Calculations on NiCo3AgNb [R3m] (-0.75% biaxial strain in the (0001) plane) with r²SCAN yield a minimum optical phonon frequency ω_min at the Γ point (imaginary modes negative) of 123.5 1/cm.
Calculations on anticotunnite Li2O with r²SCAN yield a mean atomic volume of 8 Å³ per atom. As measured, Li2O (Fm-3m) has a volume of 8.18 Å³/atom (diffraction).
With r²SCAN, we obtain for MgCd3Hg2S6 [P3m1] (+1.6% uniaxial strain along [11-20], other dimensions held) an E_strain of 1.662 meV/atom and a σ_uniaxial (tensile > 0) of 1.307 GPa.
With PET-OMat-S (machine-learned potential), we obtain for W6PtGa [Pm-3] a B0 of 257 GPa.
With r2SCAN+D3(BJ), we obtain for Y2S3 [C2/m] a mean high-frequency relative permittivity of 5.415 and a polarization-averaged long-wavelength refractive index of 2.327. In experiments on Y2S3 (P21/m), the refractive index is 2.61 (at 589 nm, only one index listed).
With HSE, we obtain for TiBaF6 [Fm-3m] (remark: without LO-TO splitting) a highest optical phonon frequency at Γ of 637 1/cm.
Calculations on Zn5Au [P-62m] (at 2.5 GPa) with r2SCAN+SOC yield a DOS within ~0.2 eV of EF of 0.156 states/eV per atom.
Calculations on InCuGeS4 [I-4] (+3% biaxial strain in the (100) plane, other dimensions held) with r²SCAN yield a computed min. direct gap of 1.311 eV.